Calculated properties

formula, space group, system, theory, remark, volume [Å³/atom], lab value
orthorhombic Cu9Sn2Rh, Immm, -, r2SCAN+rVV10, -, 13.2, -
rhombohedral ZrTeHBr, R3m, -, r2SCAN+D3(BJ)-ATM+SOC, -, 21.3, -
Ac2Lu2Te3S3, Cm, -, r2SCAN+D3(BJ)-ATM, -, 29.2, -
CdI2-type titanium ditelluride, -, -, HSE06+D3(BJ), -, 24.5, volume = 26.76 Å³/atom (diffraction)
hexagonal boron phosphide, P-6m2, -, MS2, -, 10.2, BP (F-43m): volume = 11.68 Å³/atom (diffraction)
rhombohedral Ge3Si, R3m, biaxially strained by +2% in the (0001) plane, HSE06, -, 22.8, -
TaMo5, P2/m, +1% uniaxial strain along [100], PBEsol, doubtful: it relaxed to a cell whose proportions differ from the given one's by over 8%, 15.7, -
La4SnSe3, I4/mmm, -0.8% uniaxial strain along [100], HISS, -, 30.0, -
Ba2La2InGa3Al4, I4mm, -, PBEsol+D3, -, 25.3, -
Ag3Co3SeS5, Cm, -, r2SCAN, -, 17.6, -
trigonal Sn2TiS2Se4, P-3m1, -, rVV10, -, 24.7, -
orthorhombic Co4Al3Ge, Pmmm, -, PBEsol, -, 11.4, -